{"formula": "intermetallic Cu2In", "sg": "C2/m", "xc": "r2SCAN meta-GGA", "heat of formation [eV atom⁻¹]": 0.04, "expt.": "Cu2In (η, P63/mmc): formation enthalpy -24 kJ/mol"}
{"formula": "Sc3TaCo4", "sg": "P4/mmm", "xc": "TPSS", "near-Fermi-level density of states (DOS, window half-width ≈ 0.2 eV) [states/eV per atom]": 0.895}
{"formula": "C2H8N4O3", "sg": "P21/c", "case": "under 0.5 GPa", "xc": "HSE06+D3(BJ)", "average electron effective mass [m₀]": 3.05}
{"formula": "AgGaS2 (silver gallium sulfide)", "sg": "P-4m2", "xc": "DFT (PBEsol)", "directionally averaged hole effective mass (harmonic mean) [m₀]": 0.244, "VRH shear modulus G [GPa]": 22.05, "Hill-averaged Young's modulus [GPa]": 60.17, "c11 [GPa]": 110.3, "c12 [GPa]": 40.88, "expt.": "AgGaS2 (I-42d): shear modulus 19 GPa, Young's modulus 52 GPa"}
{"formula": "calcium ruthenium iron phosphide CaRuFeP2", "sg": "I-4m2", "xc": "DFT (PBEsol)", "c33 [GPa]": 134.7, "c44 [GPa]": 86.52, "Voigt-Reuss-Hill Poisson ratio ν_VRH": 0.195, "vL (polycrystal) [km s⁻¹]": 6.431, "transverse wave speed cT in a polycrystalline solid [km s⁻¹]": 3.958, "θD from elastic constants [K]": 529.4}
{"formula": "PdF3", "sg": "R-3c", "case": "+1.2% biaxial strain in the (10-10) plane", "xc": "DFT (PBEsol)", "near-Fermi-level density of states (DOS, window half-width ≈ 0.2 eV) [states/eV per atom]": 0.713, "E(ε) − E(0) [meV atom⁻¹]": 0.437, "mean biaxial stress (tension positive) [GPa]": 0.873}
{"formula": "Ga3B3As4Sb2", "sg": "P3m1", "xc": "PET-MAD-S 1.6 (machine-learned potential)", "cell volume per atom [Å^3/atom]": 19.6}
{"formula": "platinum sulfide Pt5S", "sg": "C2/m", "xc": "HSE06 hybrid DFT", "lowest Γ-point phonon frequency excluding acoustic modes (imaginary reported as negative) [1/cm]": -174.5}
{"formula": "strontium chromium vanadium oxide SrCr2V2O8", "sg": "P1", "xc": "PBE+U", "net spin moment [μ_B/atom]": 0.61}
{"formula": "copper niobium antimonide CuNb2Sb3", "sg": "P-4m2", "xc": "DFT-LDA", "near-Fermi-level density of states (DOS, window half-width ≈ 0.2 eV) [states/eV per atom]": 0.599}
{"formula": "iridium indium sulfide IrInS4", "sg": "P2/m", "xc": "DFT (PBEsol)", "θD from elastic constants [K]": 303.2}
{"formula": "intermetallic La4Ag3Au", "sg": "P4/mmm", "case": "under 1 GPa", "xc": "r2SCAN meta-GGA", "lattice constant a [angstrom]": 3.790, "length of lattice vector c [angstrom]": 15.07, "ρ [g/cc]": 8.253, "nearest-neighbor distance averaged over all atoms [angstrom]": 3.257, "minimum first-shell distance around Au [angstrom]": 3.239, "longest Au bond length in the first coordination shell [angstrom]": 3.239}
{"formula": "Ni8Sb2P", "sg": "C2/m", "xc": "r2SCAN meta-GGA", "near-Fermi-level density of states (DOS, window half-width ≈ 0.4 eV) [states/eV per atom]": 0.582}
{"formula": "intermetallic Nb3ZnIn2", "sg": "P4/mmm", "case": "under 12 GPa", "xc": "r2SCAN meta-GGA", "change in cell volume [%]": -6.903}
{"formula": "Al2B4NAs5", "sg": "Cm", "xc": "r2SCAN meta-GGA", "average distance from the N site to its 2 nearest neighbors [angstrom]": 1.581}
{"formula": "spinel zinc gallate", "sg": "Fd-3m", "case": "+1.6% [001] uniaxial strain", "xc": "HSE06 hybrid DFT", "cell volume per atom [Å^3/atom]": 10.5}
{"formula": "intermetallic MgScAu4Zn2", "sg": "R-3m", "case": "R-3m atomic arrangement with 50% mixed pairs", "xc": "MACE-MPA-0 (machine-learned potential)", "θD from elastic constants [K]": 175.1}
{"formula": "Hf4CAs", "sg": "I41md", "xc": "SevenNet-0 (machine-learned potential)", "cell volume per atom [Å^3/atom]": 20.0}
{"formula": "Ba2RuMgN", "sg": "P4/mmm", "xc": "r2SCAN meta-GGA", "heat of formation [eV atom⁻¹]": -0.23}
{"formula": "Li2CdGeS3Se", "sg": "Cm", "xc": "HSE06 hybrid DFT", "remark": "doubtful: two programs disagree under PBEsol", "directionally averaged hole effective mass (harmonic mean) [m₀]": 0.678}
{"formula": "intermetallic NbMnIn", "sg": "P63/mmc", "xc": "DFT-LDA", "heat of formation [eV atom⁻¹]": 0.13}
{"formula": "intermetallic CaMg3La2Ir4", "sg": "C222", "xc": "r2SCAN meta-GGA", "heat of formation [eV atom⁻¹]": -0.46}
{"formula": "intermetallic RuCo2CuAl4", "sg": "I4/mmm", "case": "biaxial ε∥ = -0.75%, (001) plane", "xc": "r2SCAN meta-GGA", "cell volume per atom [Å^3/atom]": 12.1}
{"formula": "Co4Ni", "sg": "Immm", "xc": "BEEF-vdW", "heat of formation [eV atom⁻¹]": 0.01}
{"formula": "intermetallic YNiCu", "sg": "Pmma", "xc": "SevenNet-0 (machine-learned potential)", "remark": "doubtful: it relaxed to a cell whose proportions differ from the given one's by over 8%", "K0 [GPa]": 85}
{"formula": "C4H12Br6O4Ta2", "sg": "P-1", "xc": "rev-vdW-DF2", "remark": "doubtful", "directionally averaged hole effective mass (harmonic mean) [m₀]": 5.384}
{"formula": "intermetallic La2YMn4Sn4", "sg": "Immm", "xc": "v2-sregTM", "remark": "not the ground state", "near-Fermi-level density of states (DOS, window half-width ≈ 0.4 eV) [states/eV per atom]": 0.886, "near-EF spin polarization [%]": -60.20, "max. atomic spin moment ms [μB]": 3.731}
{"formula": "C22H18N4O6S2", "sg": "P21/c", "case": "+0.5% [100] uniaxial strain", "xc": "HSE06+D3", "cell volume per atom [Å^3/atom]": 9.9, "expt.": "unstrained C22H18N4O6S2 (P21/c): volume 9.99 Å³/atom (123 K, diffraction)"}
{"formula": "In6N4PAs", "sg": "P3m1", "xc": "DFT (PBEsol)", "K0 [GPa]": 95}
{"formula": "Ti2Rh2Co2ZnAl", "sg": "Pmmm", "xc": "HSE03", "near-Fermi-level density of states (DOS, window half-width ≈ 0.4 eV) [states/eV per atom]": 0.478}
{"formula": "GaB3N4", "sg": "Imm2", "xc": "HSE06@PBE", "calculated band gap [eV]": 2.95}
{"formula": "Ge3Si3N8", "sg": "C2", "xc": "DFT (PBEsol)", "average electron effective mass [m₀]": 0.37}